Calculations on Zn2Al5 [C2/m] (under +1.5% of biaxial strain in the (001) plane ({311} on the underlying cubic axes)) with vdW-DF-cx yield an average DOS within approximately ±0.4 eV of the Fermi level of 0.373 states/eV per atom. With HSE06@PBE, we obtain for the Znᵢ⁰ defect in S₂SeZn₃ [P3m1] (36-atom supercell) a theoretical widest DOS gap near the Fermi level E_F of 1.389 eV and a theoretical highest occupied to lowest unoccupied eigenvalue gap of 1.333 eV. Calculations on nickel monoaluminide [R3̄m] with DFT-r2SCAN yield an atomic volume of 12.2 Å^3/atom. Measurements on NiAl (Pm-3m) find a volume of 11.96 Å³/atom (diffraction). Calculations on the (0 0 1) surface plane of yttrium scandium nitride YSc₂N₃ [Cmcm] (4.7-Å-thick slab) with r2SCAN+D3(BJ)-ATM yield an electron affinity of 2.14 eV. Calculations on the (1 0 0) surface plane of Ti-Mo compound TiMo [Cmmm] (9.5-Å-thick slab) with DFT-r2SCAN (remark: doubtful: it includes the strain energy of another functional's geometry) yield a surface formation energy of 2.64 J m-2. Calculations on a sheet of MoO3-II [P21/m] (1 layer) with r2SCAN+rVV10 yield a hole effective mass (harmonic mean over directions) of 1.164 m_e. With vdW-DF-cx, we obtain for a neutral N interstitial in Ta3NbTi2C6 [Pm] (24-atom cell) an average DOS within approximately ±0.4 eV of the Fermi level of 0.301 states/eV per atom. Calculations on the Vac_Zr⁰ defect in zirconium tantalum iridium silicide ZrTaIr₂Si₂ [Pmn2₁] (24 atoms per supercell, pure elements as reference) with DFT-PBE yield a formation enthalpy of 3.99 eV. With DFT-PBE, we obtain for the (10-11) surface of TiCo6Ge6 [P6/mmm] (7.6 Å film) an average DOS within approximately ±0.2 eV of the Fermi level of 0.824 states/eV per atom. With PET-OMat-S (machine-learned potential), we obtain for the Sc_Ti defect in fcc titanium (on 1 of 27 sublattice sites) a substitution energy E_sub of 0.40 eV. Calculations on cuprous oxide [Pn3̄m] with DFT (LDA) yield a unit-cell edge length a of 4.181 angstrom. In experiments on it, a = 4.26 Å (cubic). Calculations on the Pb_Li defect (6-fold site) in Li₂NbO₆Sb [R3] (on 1 of 8 sublattice sites) with DFT-PBE yield a theoretical widest DOS gap near the Fermi level E_F of 1.442 eV and a theoretical highest occupied to lowest unoccupied eigenvalue gap of 0.000 eV. With PET-OMat-S (machine-learned potential), we obtain for the niobium chromium aluminum carbide NbCrAlC [P6̄m2] an atomic volume of 13.1 Å^3/atom. With DFT (LDA), we obtain for ordered GeS₀.₅Se₀.₅ [P2₁/m] an effective mass of electrons of 0.19 m_e. Calculations on Al₂NP [R3m] with DFT-HSE06 yield a theoretical widest DOS gap near the Fermi level E_F of 0.215 eV and a theoretical highest occupied to lowest unoccupied eigenvalue gap of 0.215 eV. Calculations on a free-standing 2D crystal of Bi₂STe₂ [R3̄m] (1L nanosheet) with PBE+D3(BJ) yield a valence band maximum below the vacuum level of 5.37 eV. With DFT-PBEsol, we obtain for the (100) surface of tetragonal SrHfO3 [I4/mcm] (11.4 Å film) an average nearest-neighbor distance of 2.105 angstrom, an extent of the slab's atomic coordinates along the surface normal of 10.46 angstrom and a shortest interatomic distance of 1.919 angstrom. With optB88-vdW, we obtain for the (0001) surface plane of Mo-Sn compound MoSn₂ [P6₂22] (12.3-Å-thick slab) (remark: doubtful: it includes the strain energy of another functional's geometry) a surface formation energy of 1.15 J m-2. Calculations on the (112̄0) A-lanthanum oxide surface (7.8-Å-thick slab) with DFT-PBEsol yield a surface formation energy of 1.07 J m-2. With GFN1-xTB (tight binding), we obtain for the Vac_Ge⁰ defect in CGe₃Si₄ [P4̄3m] (32-atom supercell) an average DOS within approximately ±0.4 eV of the Fermi level of 0.300 states/eV per atom. Calculations on the (1 0 0) surface plane of titanium platinum silicide TiPtSi₂ [Pmn2₁] (4.0-Å-thick slab) with DFT (LDA) yield an electron work function of 4.74 eV. Calculations on the Al_Si defect (site 1 of 3) in ordered Sn₁.₅Si₁.₅N₄ [Pm] (on 1 of 6 sublattice sites) with DFT-PBEsol (remark: doubtful) yield a total spin moment m_s of the cell of 0.101 μB and a largest on-site spin moment of 0.105 μB. Calculations on the Vac_Te⁰ defect (site 1 of 4) in ordered W₀.₂₅Mo₀.₇₅Te₂ [P6̄m2] (36 atoms per supercell, pure elements as reference) with rVV10 yield a formation enthalpy of 1.92 eV. Calculations on the (0 1 0) ordered Ga₀.₇₅In₀.₂₅N surface [Cm] (5.0-Å-thick slab) with DFT-r2SCAN yield an electron affinity of 4.53 eV. Calculations on the (1 1 1) carbon surface [Fd3̄m] (hydrogen-terminated film, 6.2 Å thick) with DFT-PBE yield a z_max − z_min of the non-H nuclei in the slab of 4.599 angstrom and a minimum interatomic distance excluding H atoms of 1.538 angstrom. With DFT-PBE, we obtain for Ge₁₇SbSi₁₅Sn₃ [R3m] (remark: doubtful) a largest on-site spin moment of 0.002 μB. Calculations on the hafnium titanium niobium nitride Hf₂Ti₂NbN₅ [R3m] with DFT-r2SCAN yield an average DOS within approximately ±0.4 eV of the Fermi level of 0.388 states/eV per atom. Calculations on the Ga_Si defect in lanthanum ruthenium silicide LaRu₃Si₂ [P6/mmm] (with 16.7% gallium) with DFT-r2SCAN yield an average DOS within approximately ±0.4 eV of the Fermi level of 0.742 states/eV per atom. With DFT-r2SCAN, we obtain for the (110) surface of TlAs [F-43m] (9.0 Å film) an electron affinity of 4.49 eV. Calculations on a free-standing 2D crystal of titanium tin selenide TiSnSe₄ [P2/m] (1L nanosheet) with PBE+D3(BJ) yield an average DOS within approximately ±0.2 eV of the Fermi level of 0.213 states/eV per atom. With DFT-PBE, we obtain for the Cuᵢ⁰ defect in ordered W₀.₅Mo₀.₅Se₂ [P6̄m2] (+3% biaxial strain in the (0001) plane, 24-atom supercell) (remark: doubtful) a total spin moment m_s of the cell of 0.000 μB and a largest on-site spin moment of 0.000 μB. Calculations on a neutral H interstitial in rock-salt RbBr [Fm-3m] (32-atom cell) with PW91 yield a total spin moment m_s of the cell of 1 μB and a largest on-site spin moment of 0.655 μB.